DFT results

Task: estimate the optB86b-vdW result for gold aluminum tin sulfide (AuAlSnS₄) (I4̄, no. 82).
Answer: electron effective mass m* 0.19 m₀

Q: What does AM05 give for LuIr intermetallic (P6₃/mmc, no. 194) (-2.4% uniaxial deformation along [0001])?
A: The average volume per atom is 21.2 A^3/atom.
Experiment gives unstrained LuIr (Pm-3m) a volume of 18.50 Å³/atom (diffraction).

Task: estimate the MS1 result for Ba₂SrPd₆Sn₃ intermetallic (C2/m, no. 12) (remark: doubtful: it includes the strain energy of another functional's geometry).
Answer: formation energy from the elements -0.75 eV per atom

Task: estimate the r²SCAN result for Cs₃IO (Pm3̄m, no. 221).
Answer: density ρ 4.446 g/cm^3, mean distance to the closest neighbouring atom 3.178 Å, unit-cell parameter a 5.870 Å and Cs-site bond length averaged over the 2 nearest neighbours 2.935 Å

Q: What does HSE give for LiZn2AlO4 (I-42m)?
A: The formation energy from the elements is -2.20 eV per atom.

Q: What does HISS give for Cd₅Ag intermetallic (P6̄m2, no. 187) (at the lattice parameters of Au₅Ag)?
A: The calculated band gap Eg is 0.00 eV.

Q: What does GGA-PBEsol give for Rb2NaInF6 (Fm-3m)?
A: The average volume per atom is 16.4 A^3/atom.

Q: What does r²SCAN give for titanium antimonide (Ti₃Sb) (Cmcm, no. 63)?
A: The density of electronic states g(E) within roughly 0.2 eV on either side of the Fermi level is 1.062 states/eV per atom.

Task: estimate the DFT-LDA result for Ag2AlBO4 (I-4) (remark: doubtful).
Answer: hole effective mass (harmonic mean over directions) 3.925 m₀

Q: What does GFN1-xTB (tight binding) give for SiGe (Imm2) (-2.4% biaxial strain in the (001) plane, other dimensions held) (remark: without LO-TO splitting)?
A: The ω_max(Γ) is 422 1/cm.
In the lab, Si0.5Ge0.5 (diamond-type random alloy, Fd-3m) shows a highest zone-centre phonon of 490 cm⁻¹ (film, 300 K, Raman scattering).

Q: What does PET-OMAD-S (machine-learned potential) give for Pt2Mo-type Ni₂V (Immm, no. 71)?
A: The lowest q = 0 optical phonon frequency ν_opt (minus sign if imaginary) is 186.3 1/cm.

Task: estimate the HSE06+D3(BJ) result for HSTl (P1̄, no. 2).
Answer: maximum phonon frequency at Γ (simulation cell) 4278 1/cm

Q: What does r²SCAN give for barium rhodium boride (BaRh₃B₂) (P6/mmm, no. 191) ((0001)-plane biaxial strain: +2%) (remark: without LO-TO splitting)?
A: The ω_max(Γ) is 532 1/cm.

Q: What does r2SCAN+D3(BJ) give for ScSeCl (Pmmn)?
A: The electron effective mass m* is 1.98 m₀.

Q: What does OFR2 give for Ti₄Cr intermetallic (I4/m, no. 87) (at the lattice parameters of V₄Cr)?
A: The calculated band gap Eg is 0.00 eV.

Task: estimate the HSE result for indium aluminum nitride (In₂Al₃N₅) (R3̄m, no. 166) (at 5 GPa).
Answer: calculated band gap Eg 3.72 eV